RuSbS (space group P21/c) | DFT-HSE06 | calculated direct gap Eg,dir: 1.723 eV
NaLi2Sb (space group R3m) | mBJ+SOC | calculated direct gap Eg,dir: 1.363 eV
trigonal Bi₄Sb₂S₃ (space group P-3m1) | TASK | calculated direct gap Eg,dir: 1.047 eV
monoclinic CdCsAs (space group C2/m), constrained to the CsZnAs lattice | DFT-r2SCAN | calculated direct gap Eg,dir: 0.682 eV
rhombohedral Al₂Bi₂BaO₇ (space group R32), +0.75% (0001) biaxial strain | DFT-HSE06 | calculated direct gap Eg,dir: 4.786 eV | strain energy Es: 0.895 meV per atom | mean in-plane normal stress in the tension-positive convention: 1.065 GPa
tetragonal Ga₅In₂As₇ (space group I-4m2) | DFT-HSE06 | calculated direct gap Eg,dir: 0.933 eV
alpha-stannous sulfide | evGW0@r²SCAN (remark: doubtful: the result may owe much to the strain of another method's geometry) | calculated direct gap Eg,dir: 1.728 eV; vs experiment: smallest direct gap = 1.3 eV (alpha-SnS, orthorhombic Pnma, single crystal, 300 K, spectroscopic ellipsometry)
cubic Zn₃CdO₄ (space group P-43m), constrained to the MgZn₃O₄ lattice | r²SCANh | calculated direct gap Eg,dir: 1.666 eV; vs experiment: Zn3CdO4 (alloy, P63mc): band gap = 2.46 eV (film, near-band-edge luminescence)
trigonal sodium hexafluorostannate(IV) (space group P-31m), constrained to the Na₂TiF₆ lattice | DFT-HSE06 | calculated direct gap Eg,dir: 7.921 eV
Y2SSe2 (space group Immm), +1.5% biaxial strain in the (100) plane | DD-r²SCANH | calculated direct gap Eg,dir: 2.741 eV
Cd2SCl2 (space group P-3m1) | r²SCAN+D3(BJ) | calculated direct gap Eg,dir: 2.572 eV
2H-tungsten(IV) selenide, sheared by +3% between the [11-20] and [0001] axes | rMGGAC | calculated direct gap Eg,dir: 1.780 eV; vs experiment: unstrained WSe2 (P63/mmc): smallest direct gap = 1.69 eV (0 K, reflectance of the A exciton)
orthorhombic In₅P₄As (space group Imm2) | DFT-HSE06 | calculated direct gap Eg,dir: 1.158 eV
monoclinic GaIn₂NaBr₄ (space group P2/m) | DFT-r2SCAN | calculated direct gap Eg,dir: 1.546 eV
MgAs2O6 (space group P-31m) | rev-vdW-DF2 | calculated direct gap Eg,dir: 2.923 eV
orthorhombic barium zirconium selenide (space group Cmmm), constrained to the BaZrS₃ lattice | DFT-HSE06 | calculated direct gap Eg,dir: 0.413 eV
orthorhombic AlInSbBi (space group Pmm2), -2.4% biaxial strain in (010), no Poisson relaxation | PBE0 (remark: doubtful: the run may have ended in a false, metastable or unconverged electronic or spin state) | calculated direct gap Eg,dir: 0.178 eV
2H delafossite silver aluminium oxide | r²SCAN+D3(BJ)-ATM | calculated direct gap Eg,dir: 3.031 eV
Cd3Hg3Se2Te4 (space group Cm), +2.4% uniaxial strain along [010] | CAM-B3LYP | calculated direct gap Eg,dir: 2.939 eV
RbK3S2 (space group P-4m2) | DFT-HSE06 | calculated direct gap Eg,dir: 3.200 eV
cubic diamond (carbon) | rev-vdW-DF2 | calculated direct gap Eg,dir: 5.694 eV; vs experiment: smallest direct gap = 7.3 eV (ultraviolet reflectance with Kramers-Kronig analysis)
Lu2C3N6 (space group R-3c) | DFT-HSE06 | calculated direct gap Eg,dir: 5.520 eV
tetragonal CdNaPSe₄ (space group I-4) | DFT (LDA) | calculated direct gap Eg,dir: 2.163 eV
hexagonal zirconium disulphide (space group P6₃mc), -4.5% biaxial strain in (0001), no Poisson relaxation | r²SCAN+D3(BJ) | calculated direct gap Eg,dir: 1.752 eV
monoclinic PbBaSr₂S₄ (space group P2/m) | DD-r²SCANH | calculated direct gap Eg,dir: 3.826 eV
BeO (space group F-43m), +1% biaxial strain in the (110) plane | DFT-HSE06 | calculated direct gap Eg,dir: 9.242 eV; vs experiment: unstrained BeO (P63mc): band gap = 10.6 eV
trigonal ZrSn₂S₂Se₄ (space group P-3m1), constrained to the Sn₂TiS₂Se₄ lattice | DFT-HSE06 | calculated direct gap Eg,dir: 1.434 eV
trigonal caesium zirconium chloride (space group P-3m1), uniaxially strained by +0.5% along [1-100] | HSE12+SOC | calculated direct gap Eg,dir: 5.511 eV | strain energy Es: 0.048 meV per atom | σ_uniaxial (tensile > 0): 0.094 GPa; vs experiment: Cs2ZrCl6 (Fm-3m): optical gap = 4.77 eV (nanostructure, UV-visible absorption onset)
InS (space group R3m), -3.6% biaxial strain in the (0001) plane | HSEsol | calculated direct gap Eg,dir: 2.264 eV; vs experiment: unstrained InS (orthorhombic, Pnnm): smallest direct gap = 2.58 eV (single crystal, 10 K, optical absorption)
SrBi2O6 (space group P-31m) | SCAN0 | calculated direct gap Eg,dir: 3.788 eV
tetragonal SrLiNaSiO₄ (space group I-4), -3% (001) biaxial strain | DFT-HSE06 | calculated direct gap Eg,dir: 6.803 eV
GaAlS2Se (space group Cm), +1% biaxial strain in the (100) plane, other dimensions held | HSE12 | calculated direct gap Eg,dir: 3.426 eV | strain energy Es: 1.302 meV per atom | mean in-plane normal stress in the tension-positive convention: 0.878 GPa